Within HSE06, a neutral Al-on-Sc antisite in ScAl3N4 (Pm-3m) (32-atom cell) is found to have a calculated largest eigenvalue gap in the neighborhood of the Fermi level of 3.854 eV and a calculated gap between the highest occupied and lowest unoccupied levels of 3.854 eV.

The (100) surface of Ga3As2Bi (I-4m2) (4.2 Å film) was studied in LDA, where its electron affinity χ equals 4.1 eV.

The neutral Nb vacancy in Nb<sub>3</sub>S<sub>4</sub> (P6<sub>3</sub>/m, hexagonal) (28-atom cell, S-rich) was studied in PBEsol, where its formation energy equals -0.4 eV.

Within PBE, an I-on-Se substitution (next to 2 Sn and 1 Zr) in SnZrS<sub>2</sub>Se<sub>2</sub> (Pm, monoclinic) (1 in 8) (remark: doubtful: it includes the strain energy of another functional's geometry) is found to have a substitution energy of -0.6 eV.

Ga<sub>3</sub>BAs<sub>4</sub> (P-43m, cubic) was studied in LDA, where its mean atomic volume equals 20 Å³/atom.

Within MACE-MPA-0 (machine-learned potential), Ta<sub>4</sub>ScLuY<sub>2</sub>O<sub>16</sub> (C2, monoclinic) is found to have a G<sub>VRH</sub> of 64.06 GPa, a Hill-averaged Young's modulus of 169.2 GPa, a highest Gamma-point phonon wavenumber of the calculated cell of 796.1 cm⁻¹, a ΔE<sub>mix</sub> vs. C2 YScTa<sub>2</sub>O<sub>8</sub> and C2 YLuTa<sub>2</sub>O<sub>8</sub> of 1.308 meV atom⁻¹, a VRH Poisson's ratio of 0.321 and a longitudinal wave velocity of the polycrystalline aggregate of 5.563 km s⁻¹.

Within PBEsol, the neutral Ni vacancy (site 2 of 2) in Ni<sub>3</sub>CoSi<sub>8</sub> (Cmmm, orthorhombic) (24-atom cell) is found to have a near-Fermi-level density of states (DOS, window half-width ≈ 0.4 eV) of 0.253 states/eV per atom.

the SrBaNF(11-20) surface (R3m, rhombohedral) (3.8 Å film) was studied in PBE+D4, where its electron affinity χ equals 1.5 eV.

Within r2SCAN, Cs2CoNiCl6 (P-3m1) is found to have a maximum site-projected spin moment of 2.603 Bohr magnetons.

W<sub>2</sub>GeSi<sub>3</sub> (Cmmm, orthorhombic) was studied in PBEsol, where its near-Fermi-level density of states (DOS, window half-width ≈ 0.4 eV) equals 0.161 states/eV per atom.

In the lab, bulk NaF (Fm-3m) shows an optical gap of 10.71 eV. Within HSE06@PBE, the rock-salt sodium fluoride(001) surface (4.7 Å film) is found to have a calculated band-gap energy of 7.5 eV.

Within r2SCAN+rVV10, an atomically thin sheet of GeBi<sub>2</sub>Te<sub>4</sub> (R-3m, rhombohedral) (2 layers) is found to have an electron affinity χ of 4.2 eV.

An atomically thin sheet of gallium(II) sulfide (P-6m2, hexagonal) (1 layer) was studied in r2SCAN+D3(BJ), where its directionally averaged hole effective mass (harmonic mean) equals 3.359 mₑ.

Within PET-OMat-S (machine-learned potential), the neutral S vacancy in ReSTe (I-4m2, tetragonal) (24-atom cell, from the pure elements) is found to have a formation energy of 3.2 eV.

rhombohedral Cs2ZnS2O6 (R-3m) was studied in PBEsol, where its calculated band-gap energy equals 3.9 eV.

Within PBE+D3(BJ), an atomically thin sheet of 1T-platinum diselenide (5 layers) is found to have a cleaving energy of 0.7 J/m².

Ga4C3 (R-3m) was studied in PBEsol, where its calculated minimum direct energy gap equals 1.204 eV.

Within r2SCAN, TiZrSnHfS<sub>8</sub> (P2/m, monoclinic) is found to have a near-Fermi-level density of states (DOS, window half-width ≈ 0.4 eV) of 0.076 states/eV per atom.

A neutral Ge-on-Ga antisite (next to 1 Ga and 3 Te) in Ga<sub>2</sub>CaGeTe (P6<sub>3</sub>mc, hexagonal) (30-atom cell, from the pure elements) was studied in PBEsol (remark: doubtful: it includes the strain energy of another functional's geometry), where its formation energy equals 0.9 eV.

An atomically thin sheet of BiSbSTe<sub>2</sub> (R3m, rhombohedral) (2 layers) was studied in PBE+D3(BJ), where its cleaving energy equals 0.5 J/m².

A Pb-on-Ge substitution in PdIrGe (P4/nmm, tetragonal) (1 in 8) was studied in r2SCAN, where its lattice parameter a equals 3.906 angstrom, its unit-cell parameter c equals 6.366 angstrom, its average bond length at the dopant site (5 nearest neighbors) equals 2.696 angstrom and its per-atom volume change ΔV/V<sub>0</sub> equals 2.541 %.

Within PBE, ZnHgMgTe<sub>3</sub> (P3m1, trigonal) is found to have a bulk modulus of 37 GPa.

Measurements on Fe (δ, Im-3m) find a mean surface energy of 2.08 J/m² (solid at melting point). Within EAM (force field), the bcc iron(001) surface (Im-3m, cubic) (8.5 Å film) is found to have a surface formation energy of 1.7 J/m².

Measurements on In (I4/mmm) find a bulk modulus of 41.1 GPa (tetragonal, 298 K). indium (I4/mmm, tetragonal) was studied in r2SCAN, where its bulk modulus equals 42 GPa.